Calculated properties

Within HSE06, with r2SCAN's spin-orbit correction, Cd2ZnSe3 (space group Imm2) is found to have a calculated band gap Eg in the photovoltaic cell of 1.57 eV. In experiments on Cd2ZnSe3 (alloy, P63mc), the band gap is 1.99 eV (295 K, photoluminescence).

Within r2SCAN meta-GGA, Cs3Bi (space group Fm-3m) is found to have a heat of formation of -0.5 eV per atom.

Within r2SCAN meta-GGA, Heusler SnMnNi₂ is found to have a mass density of 8.86 g/cm³, a signed distance to the hull of all other phases (positive above) of 11 meV per atom, an energy of cohesion of 4.19 eV per atom and an electronic DOS g(EF) of 0.50 per eV per atom.

Within r2SCAN meta-GGA, Co₆MoTa (space group No. 187) is found to have a mass density of 11.12 g/cm³, a signed distance to the hull of all other phases (positive above) of 73 meV per atom, an energy of cohesion of 5.23 eV per atom and an electronic DOS g(EF) of 0.57 per eV per atom.

D024 Pd₃Zr (space group No. 194) was studied in r2SCAN meta-GGA, where its mean atomic volume equals 16 A^3/atom. As measured, it has a volume of 15.74 Å³/atom (diffraction).

Within r2SCAN meta-GGA, HgK₂GeSe₄(211) (space group No. 121) is found to have a surface energy per unit area of 0.3 J/m2.

Within r2SCAN+U, columbite-type zinc metavanadate is found to have a net magnetic moment μ of 0.0 Bohr magnetons per atom.

SnPtSr (space group No. 62) was studied in r2SCAN+rVV10, where its mean atomic volume equals 24 A^3/atom. Experiment gives it a volume of 23.97 Å³/atom (diffraction).

Within r2SCAN meta-GGA, manganese distannide (MnSn₂) (space group No. 140) is found to have a heat of formation of 0.0 eV per atom. In experiments on it, the formation enthalpy is -27.4 kJ/mol (tetragonal, 298 K).

Within derived from the RPA on the spins' coupling (on r2SCAN+U's orbitals), VMgO₃ (space group No. 63) (remark: too small to rank the orders) is found to have a RPA energy of the ferromagnetic state relative to the most stable antiparallel order of 0.6 meV per magnetic atom.

AlVMn₂(331) (space group No. 225) was studied in r2SCAN meta-GGA, where its WF equals 4.0 eV.

Within r2SCAN meta-GGA, Al₅FeHo(001) (space group No. 123) is found to have a surface energy per unit area of 1.4 J/m2.